Task: estimate the AM05 result for HgCu4 in I4/m, tetragonal.
Answer: calculated band gap 0.0 eV

Task: estimate the rev-vdW-DF2 result for Ta3Ni in P4/mmm, tetragonal (remark: without LO-TO splitting).
Answer: top optical phonon 195 cm-1

Task: estimate the r2SCAN result for Ag2ZnSnS2Se2 in Fmm2, orthorhombic (remark: doubtful: the gap is so narrow that the bands may be inverted).
Answer: mean electron mass 0.08 m_e

Q: What does HSE12s give for ordered Sn0.1Ge0.9 in Cm, monoclinic?
A: The calculated smallest direct gap is 0.482 eV.
Measurements on Sn0.1Ge0.9 (alloy, Fd-3m) find a smallest direct gap of 0.53 eV (film, 59 nm, 82 K, photovoltage spectroscopy).

Task: estimate the LDA result for MnNi2CuN in P4/mmm (remark: not the ground state).
Answer: net moment 0.7 μB/atom

Task: estimate the r2SCAN result for MoRu2 in P-6m2, hexagonal.
Answer: resistivity times mean free path, ρλ (along c) 8.529 10⁻¹⁶ Ω m²

Task: estimate the HISS result for Ni2CoIn3 in Cmmm, orthorhombic (at the lattice parameters of Ni2AuIn3).
Answer: calculated band gap 0.0 eV

Q: What does LDA give for As4Se2S in R-3m (at 1.5 GPa)?
A: The volume is 20 Å³/atom.

Task: estimate the r2SCAN result for Rb5AgC2O6F2 in Pm, monoclinic (remark: without LO-TO splitting).
Answer: top optical phonon 1469 cm-1

Task: estimate the HSE06 result for BaTiAs2 in P6_3/mmc, hexagonal ((0001)-plane biaxial strain: +1.2%).
Answer: density of states within about 0.2 eV of the Fermi level 0.168 states/eV per atom, energy relative to the unstrained cell 2.491 meV/atom and mean in-plane stress, positive in tension 1.254 GPa

Q: What does MACE-MPA-0 (machine-learned potential) give for M-type LuTaO4?
A: The energy of formation is -3.5 eV/atom.

Q: What does LDA give for ordered Ge0.5Sn0.5S0.5Se0.5 in Cm, monoclinic?
A: The bulk modulus is 39 GPa.

Task: estimate the r2SCAN result for InGa3P2Sb2 in P-4m2.
Answer: lowest optical phonon at the zone centre (negative if imaginary) 52.97 cm⁻¹

Task: estimate the PET-MAD-S 1.6 (machine-learned potential) result for TaRh2Al in P4/mmm.
Answer: bulk modulus 204 GPa

Q: What does optB86b-vdW give for IrNi2InB in P4/mmm, tetragonal?
A: The energy of formation is -0.2 eV/atom.

Q: What does HSE06 give for Au2CuSbSe4 in I-42m, tetragonal (at p = 2 GPa)?
A: The density of states within about 0.2 eV of the Fermi level is 0.045 states/eV per atom.